AuAlO₂ (gold aluminum oxide) [Pna2₁] by MACE-MPA-0 (machine-learned potential) (remark: without LO-TO splitting) → highest phonon wavenumber at q = 0 (without LO–TO splitting) 784 cm⁻¹
SrTa₂O₆ (strontium tantalum oxide) [P4/mmm] by SOGGA (remark: without LO-TO splitting) → highest phonon wavenumber at q = 0 (without LO–TO splitting) 902 cm⁻¹
Hf2AlC MAX phase [P63/mmc] by DFT (r2SCAN) (remark: without LO-TO splitting) → highest phonon wavenumber at q = 0 (without LO–TO splitting) 600 cm⁻¹
Ba4P2O [Cmce], -1% biaxial strain in the (001) plane by DFT (r2SCAN) (remark: without LO-TO splitting) → highest phonon wavenumber at q = 0 (without LO–TO splitting) 386 cm⁻¹
Ge₂N₂O [Cmc2₁], ε_biax = +0.8% in the (001) plane by DFT-PBEsol (remark: without LO-TO splitting) → highest phonon wavenumber at q = 0 (without LO–TO splitting) 877 cm⁻¹
AlBN₂ [P3m1], ε_biax = -1% in the (0001) plane by DFT-PBEsol (remark: without LO-TO splitting) → highest phonon wavenumber at q = 0 (without LO–TO splitting) 1022 cm⁻¹
scheelite-type CaMoO₄ by DFT (r2SCAN) (remark: without LO-TO splitting) → highest phonon wavenumber at q = 0 (without LO–TO splitting) 895 cm⁻¹ [experimental value: highest zone-centre phonon 880 cm⁻¹ (scheelite, powder, Raman)]
Zr₄Ga₂CN [P3̄m1] by PET-MAD-S 1.6 (machine-learned potential) (remark: without LO-TO splitting) → highest phonon wavenumber at q = 0 (without LO–TO splitting) 570 cm⁻¹